First-principles data

[PET-OMat-S (machine-learned potential)] Li9NTe3 [Pm-3m]: B_0 = 32 GPa
[DFT (r2SCAN)] NiPtAg2O4 [P2/m], -3% uniaxial strain along [010]: E_strain = 8.282 meV per atom, σ_uniaxial (tensile > 0) = -7.002 GPa
[hybrid DFT (HSE06)] B2 YCd [No. 221]: computed band gap = 0.00 eV
[GFN1-xTB (tight binding)] In5As2P3 [R3m]: lowest optical-branch frequency at the BZ center (negative for an imaginary mode) = 16.54 1/cm
[HSE12+SOC] orthorhombic InGaS3 [No. 36], ε_biax = -1.5% in the (010) plane: computed direct band gap = 3.463 eV [measured: unstrained InGaS3 (P61): band gap 2.73 eV (imaging spectroscopic ellipsometry)]
[SCAN0] monoclinic ordered AuGaSe1.5Te0.5 [No. 5]: computed direct band gap = 1.473 eV
[hybrid DFT (HSE06)] monoclinic ordered Na1.5Li0.5SrSe2 [No. 8]: B_0 = 31 GPa
[HISS] CsRb3Au2HCl [Pm]: B_0 = 11 GPa
[DFT (r2SCAN)] trigonal GaSi5 [No. 164]: mean atomic volume = 14.7 A^3/atom
[MACE-MPA-0 (machine-learned potential)] Nb7Pt [I4/mmm]: second-order elastic constant C44 = 38.99 GPa, Poisson's ratio (Voigt–Reuss–Hill average) = 0.392, longitudinal wave speed c_L in a polycrystal = 5.355 km/s, speed of sound (shear waves, polycrystal) = 2.256 km/s, θ_D^el = 291.1 K
[optB88-vdW] tetragonal ordered Ta0.5Nb0.5Co2Al3 [No. 139], ε_biax = +0.5% in the (100) plane: density of states N(E) averaged over approximately E_F ± 0.4 eV = 0.525 states/eV per atom
[hybrid DFT (HSE06)] hexagonal ordered Ca2NCl0.5I0.5 [No. 187], -1% [11-20] uniaxial strain: c-axis lattice parameter = 13.95 Å, mass density = 3.500 g/cm3, average nearest-neighbor distance ⟨d_NN⟩ = 2.621 Å, shortest center-to-vertex distance in the Ca coordination polyhedron = 2.451 Å, first-shell Ca bond distance (max.) = 2.476 Å, mean lateral strain ε_lat = 0.214 %
[DFT-PBEsol] Y2BiO2 [I4/mmm], +4.5% uniaxial strain along [100]: lowest optical-branch frequency at the BZ center (negative for an imaginary mode) = 58.11 1/cm
[v2-sregTM] trigonal V2Fe [No. 164], same cell size and shape as V2Ru: density of states N(E) averaged over approximately E_F ± 0.2 eV = 0.569 states/eV per atom
[r2SCAN+SOC] orthorhombic La2InGe [No. 38]: density of states N(E) averaged over approximately E_F ± 0.2 eV = 0.939 states/eV per atom, average electron speed at the Fermi level = 2.374 10⁵ m/s
[r2SCAN+D3(BJ)-ATM] monoclinic La2LuScO6 [No. 14]: mean clamped-ion dielectric constant = 4.496, long-wavelength index of refraction (isotropic average) = 2.120
[DFT (r2SCAN)] cubic Pt4TiGa3Ge4 [No. 215]: mean atomic volume = 17.7 A^3/atom
[PET-MAD-S 1.6 (machine-learned potential)] Be2CdZn2Te5 [I-4m2]: B_0 = 48 GPa
[DFT-PBEsol] Sc3Al2N5 [R-3m] (remark: without LO-TO splitting): maximum zone-center phonon frequency (no LO-TO splitting) = 733 1/cm
[MACE-MPA-0 (machine-learned potential)] orthorhombic ordered In0.75Ga0.25P0.75Sb0.25 [No. 25] (remark: without LO-TO splitting): maximum zone-center phonon frequency (no LO-TO splitting) = 309 1/cm
[DFT-PBEsol] RbK2TeF [P4/mmm]: B_0 = 22 GPa
[DFT (r2SCAN)] AuCu [P-6m2]: mean atomic volume = 14.9 A^3/atom [measured: AuCu (P4/mmm): volume 14.39 Å³/atom (diffraction)]
[DFT-PBEsol] rhombohedral La6MoS12 [No. 148]: B_0 = 60 GPa
[DD-RSH-CAM] rhombohedral ordered TiPtGe0.5Si0.5 [No. 160], -0.75% [0001] uniaxial strain: computed direct band gap = 1.836 eV
[SCAN] Nb2PtSi2 [Immm]: density of states N(E) averaged over approximately E_F ± 0.2 eV = 0.324 states/eV per atom
[DFT (r2SCAN)] orthorhombic PdAu2Ga [No. 69]: E_form = -0.29 eV/atom
[DFT-PBEsol] ScAg4Al [F-43m]: E_form = -0.09 eV/atom
[hybrid DFT (HSE06)] Al2TaAsO8 [Cmmm]: speed of sound (shear waves, polycrystal) = 4.798 km/s, θ_D^el = 746.3 K
[SevenNet-0+D3(BJ) (machine-learned potential)] HfSiO4 [P4/nbm]: mean atomic volume = 9.6 A^3/atom [measured: HfSiO4 (I41/amd): volume 10.73 Å³/atom (diffraction)]
[DFT (r2SCAN)] trigonal Ga3Sb2 [No. 164]: phonon-limited basal-plane resistivity at 300 K = 32.91 μΩ-cm, phonon-limited resistivity along the c axis at 300 K = 30.69 μΩ-cm, e-ph coupling constant = 0.711, electron mean free path at 300 K = 5.975 nm
[DFT (r2SCAN)] Mg2SeTe [I-42d], -1.2% biaxial strain in the (001) plane: computed direct band gap = 3.087 eV
[SevenNet-l3i5 (machine-learned potential)] SrAlSi2 [P-3m1]: Voigt–Reuss–Hill shear modulus = 21.27 GPa, polycrystalline Young's modulus (Hill) = 57.11 GPa, second-order elastic constant C11 = 96.98 GPa, second-order elastic constant C12 = 50.17 GPa, second-order elastic constant C13 = 44.84 GPa, second-order elastic constant C33 = 75.47 GPa